| compound | space group | case | functional | calculated E_gap [eV] | observed |
|---|---|---|---|---|---|
| ideal beta-cristobalite germania | Fd-3m | - | DFT-HSE06 | 5.00 | GeO2 (rutile, P42/mnm): band gap = 4.6 eV |
| rhombohedral SrCaS2 | R-3m | under biaxial strain of +1% in the (10-10) plane | DFT (LDA) | 2.20 | - |
| orthorhombic YCuSnSe3 | Ama2 | - | DFT-HSE06 | 1.63 | - |
| rhombohedral TlSnF3 | R-3 | - | optB86b-vdW | 3.02 | - |
| tetragonal RbMgH2F | P4/mmm | +2.25% [110] uniaxial strain | DFT-PBEsol | 2.45 | - |
| Sc2RuPd | P4/mmm | - | WC | 0.00 | - |
| tetragonal Pt3CuAl2 | P4/mmm | at the lattice parameters of Rh3CuAl2 | HSEsol+SOC | 0.00 | - |
| monoclinic Y4N2S2Se | C2/m | - | optB88-vdW | 1.44 | - |
| monoclinic BeCdZnS3 | Cm | - | DFT-HSE06 | 2.92 | - |
| hexagonal GaAl2N3 | P63mc | under biaxial strain of -0.5% in the (0001) plane | DFT-HSE06 | 4.61 | GaAl2N3 (alloy, P63mc): band gap = 4.87 eV (film, optical transmittance and reflectance) |
| HfCuGa5 | P4/mmm | - | DFT-HSE06 | 0.00 | - |
| tetragonal MnCo3Ga4 | P4/mmm | - | DFT-HSE06 | 0.00 | - |
| monoclinic Cu2ZrTe3 | C2/m | - | HSEsol | 0.32 | - |
| Ba2SrV2O8 | R-3m | - | AK13 | 4.30 | - |
| orthorhombic La2ZrScGe2 | Immm | - | DFT-r2SCAN | 0.00 | - |
| rhombohedral Mg2Zn3Se5 | R3m | - | DFT-PBEsol | 1.48 | - |
| orthorhombic SrMgIn4Pd2 | Immm | - | DFT-HSE06 | 0.00 | - |
| cubic HfRhNiSn | F-43m | - | DFT-PBEsol | 0.00 | - |
| monoclinic indium monoselenide | - | - | rev-vdW-DF2 | 0.67 | InSe (phase not stated): band gap = 1.2 eV |
| orthorhombic La2Co4SbAs3 | Amm2 | - | DFT (LDA) | 0.00 | - |
| Mo3IrRuAl3 | P3m1 | - | sX-LDA | 0.00 | - |
| monoclinic KRbTiF4Cl2 | Cm | - | DFT-HSE06 | 4.94 | - |
| ZnTe (zinc telluride) | - | - | DFT-HSE06 | 2.15 | band gap = 2.26 eV (cubic, 300 K) |
| tetragonal Ga2Te5 (digallium pentatelluride) | I4/m | - | WC | 0.71 | Ga2Te5 (I4/m): smallest direct gap = 1.36 eV (film, optical absorption corrected for scattering) |